{"compound": "SnPb3O4", "space_group": "I4mm", "system": "+1.2% biaxial strain in the (001) plane", "method": "SCAN", "calculated smallest direct gap [eV]": 1.951}
{"compound": "CuBiO2", "space_group": "P4mm", "system": "at 2 GPa", "method": "DFT (PBE)", "calculated band gap [eV]": 0.00}
{"compound": "zinc-blende BiGa", "method": "DFT (PBEsol)", "density of states within about 0.2 eV of the Fermi level [states/eV per atom]": 0.106, "shear modulus (Hill average) [GPa]": 20.95, "Young's modulus (Hill average) [GPa]": 53.85, "elastic constant C11 [GPa]": 60.71, "elastic constant C12 [GPa]": 32.31, "elastic constant C44 [GPa]": 27.19}
{"compound": "O2Sn", "space_group": "P6222, #180", "method": "DFT (PBE)", "energy relative to the rutile structure [meV/atom]": 385.7}
{"compound": "ilmenite-type GeO3Zn", "space_group": "R-3, #148", "system": "+1% uniaxial strain along [1-100]", "method": "PET-OMat-S (machine-learned potential)", "volume [Å³/atom]": 10.4}
{"compound": "SrSc2PbO6", "space_group": "R32", "method": "DFT (PBE)", "remark": "doubtful", "hole mass (harmonic mean over directions) [m_e]": 1.674}
{"compound": "B1 InN", "system": "on the lattice of ZrN", "method": "BLYP", "shear modulus (Hill average) [GPa]": 108.8, "Young's modulus (Hill average) [GPa]": 275.4, "elastic constant C11 [GPa]": 322.0, "elastic constant C12 [GPa]": 132.9, "elastic constant C44 [GPa]": 119.5, "Poisson's ratio (Hill average)": 0.266}
{"compound": "ReSTe", "system": "isolated sheet, on the lattice of NbSTe", "method": "DFT (PBE)", "remark": "doubtful", "net magnetic moment [μB/atom]": 0.05}
{"compound": "AlGa5In2N8", "space_group": "P3m1, #156", "system": "+0.8% biaxial strain in the (0001) plane", "method": "DFT (PBE)", "lattice constant a [Å]": 3.317, "lattice constant c [Å]": 21.50, "density [g/cm³]": 5.814, "mean distance to the nearest neighbour [Å]": 1.980, "shortest distance from Al to its first shell of neighbours [Å]": 1.882, "longest distance from Al to its first shell of neighbours [Å]": 1.992}
{"compound": "Mo3S4Te4W", "space_group": "Pm, #6", "system": "+1.5% biaxial strain in the (001) plane, other dimensions held", "method": "r2SCAN+D3(BJ)", "mean distance to the nearest neighbour [Å]": 2.534, "shortest distance from W to its first shell of neighbours [Å]": 2.389, "longest distance from W to its first shell of neighbours [Å]": 2.857}
{"compound": "O3SrTi", "space_group": "P4mm, #99", "experimental value": "O3SrTi (cubic perovskite, Pm-3m): highest zone-centre phonon 546.1 cm⁻¹ (single crystal, 300 K, FTIR reflectivity)", "method": "r2SCAN meta-GGA", "remark": "without LO-TO splitting", "highest zone-center phonon frequency [cm-1]": 551}
{"compound": "GaIn3O6", "space_group": "R32, #155", "method": "DFT (PBE)", "density [g/cm³]": 6.814, "mean distance to the nearest neighbour [Å]": 2.103, "lattice constant a [Å]": 5.455, "lattice constant c [Å]": 28.95}
{"compound": "AgMnPbPt", "space_group": "P-43m, #215", "method": "DFT (PBEsol)", "volume [Å³/atom]": 18.0}
{"compound": "Cu2GaInO4", "space_group": "P-6m2, #187", "method": "r2SCAN+D4", "remark": "without LO-TO splitting", "highest zone-center phonon frequency [cm-1]": 749}
{"compound": "bcc Co", "experimental value": "Co (Im-3m): ordered moment 1.7 μB (film, for Co)", "method": "DFT (PBE)", "density of states within about 0.2 eV of the Fermi level [states/eV per atom]": 1.502, "mean Fermi velocity [10⁵ m/s]": 3.236, "spin polarisation near the Fermi level [%]": -80.42, "largest spin moment on one atom [μB]": 1.760}
{"compound": "NW", "space_group": "P63mc, #186", "system": "-1.2% biaxial strain in the (0001) plane", "experimental value": "unstrained NW (P-6m2): volume 10.23 Å³/atom (diffraction)", "method": "DFT (PBE)", "volume [Å³/atom]": 11.7}
{"compound": "Al7As2N2P3", "space_group": "Cm, #8", "system": "at 6 GPa", "method": "HSE06@PBE", "calculated smallest direct gap [eV]": 1.604}
{"compound": "BFe9Ga4La", "space_group": "I4/mcm, #140", "method": "DFT (PBE)", "lattice constant a [Å]": 8.423, "lattice constant c [Å]": 11.63}
{"compound": "AlFeLa2O6", "space_group": "P4/mmm, #123", "system": "at 10 GPa", "method": "DFT (PBE)", "volume [Å³/atom]": 10.7}
{"compound": "MgZnAl4O8", "space_group": "Cm", "system": "+0.75% biaxial strain in the (001) plane", "method": "DFT (PBE)", "volume [Å³/atom]": 10.1}
{"compound": "AsClI2Sb2", "space_group": "Pmc21, #26", "method": "HSE06@PBE", "calculated band gap [eV]": 0.83}
{"compound": "MnFeOS", "space_group": "Pm", "method": "PBE+U", "net magnetic moment [μB/atom]": 0.00}
{"compound": "InN4Sc3", "space_group": "Pm-3m, #221", "method": "MACE-MPA-0 (machine-learned potential)", "longitudinal speed of sound in a polycrystal [km/s]": 8.400, "transverse speed of sound in a polycrystal [km/s]": 5.135, "elastic Debye temperature [K]": 741.1}
{"compound": "PbSiC2", "space_group": "Pmm2", "system": "at 1 GPa", "method": "rev-vdW-DF2", "density of states within about 0.2 eV of the Fermi level [states/eV per atom]": 0.308, "mean Fermi velocity [10⁵ m/s]": 8.012}